- YCoAl2 in No. 63: PBEsol near-Fermi-level density of states (DOS, window half-width ≈ 0.2 eV) 0.756 states/eV per atom
- Hf2SnS4Se2 in No. 8: r²SCAN+D3(BJ) cell volume per atom 23.9 Å³/atom
- Y6MoO12 in R-3: PBEsol modulus of rigidity (Hill average) 69.13 GPa, E_Hill 180.3 GPa, elastic stiffness constant C11 241.2 GPa, elastic stiffness constant C12 123.3 GPa, elastic stiffness constant C13 97.04 GPa
- 2H-gallium arsenide, -1.5% isotropic strain within the (11-20) plane: GFN1-xTB (tight binding) cell volume per atom 23.6 Å³/atom; vs observed: unstrained GaAs (F-43m): volume = 22.59 Å³/atom (diffraction)
- ZrNb2Si6 in No. 21: PBEsol (remark: without LO-TO splitting) top zone-centre optical mode 393 cm⁻¹
- scandium(III) sulfide (Sc2S3) in No. 12, ε_[010] = -2.25%, uniaxial: LDA elastic strain energy 4.057 meV atom⁻¹, σ (uniaxial, tension positive) -2.951 GPa
- ordered CsBa0.5Sr0.5Cl3 in No. 83: PBEsol (remark: doubtful: the cell and its end members may not have kept one structure) excess enthalpy over a mechanical mixture of P4/mbm CsSrCl3 and P4/mbm CsBaCl3 4.108 meV atom⁻¹
- zinc aluminum selenide (ZnAl2Se4) in No. 121, -1% isotropic strain within the (110) plane: HSE06 wavenumber of the lowest-lying optical phonon at the Brillouin zone centre (negative if imaginary) 90.72 cm⁻¹
- In3BP4 in No. 115: r²SCAN0 computed band gap 1.75 eV
- RhCo2Al4 in No. 166: SevenNet-l3i5 (machine-learned potential) modulus of rigidity (Hill average) 66.68 GPa, E_Hill 173.9 GPa, elastic stiffness constant C11 234.1 GPa, elastic stiffness constant C12 96.34 GPa, elastic stiffness constant C13 100.1 GPa, elastic stiffness constant C33 270.5 GPa
- CaCuPN in No. 129: LDA ΔH_f -1.04 eV atom⁻¹
- LaSbS2F2 in No. 31, +2.25% isotropic strain within the (001) plane: PET-OMAD-S (machine-learned potential) cell volume per atom 18.9 Å³/atom
- Ti4Cd3 in No. 191: HSE06 near-Fermi-level density of states (DOS, window half-width ≈ 0.2 eV) 0.684 states/eV per atom, spin polarization near the Fermi level -5.59 %, maximum local spin moment 0.942 μ_B
- Rh2CuAl3 in No. 123: LDA near-Fermi-level density of states (DOS, window half-width ≈ 0.4 eV) 0.250 states/eV per atom
- YRh3Sn2 in No. 183: r²SCAN computed band gap 0.00 eV
- Sr2MgTe3 in No. 164: PBEsol elastic stiffness constant C13 28.02 GPa, elastic stiffness constant C33 65.72 GPa, elastic stiffness constant C44 27.51 GPa, Voigt-Reuss-Hill Poisson ratio ν_VRH 0.270, polycrystalline P-wave velocity 3.708 km/s, transverse acoustic velocity v_T in polycrystalline form 2.082 km/s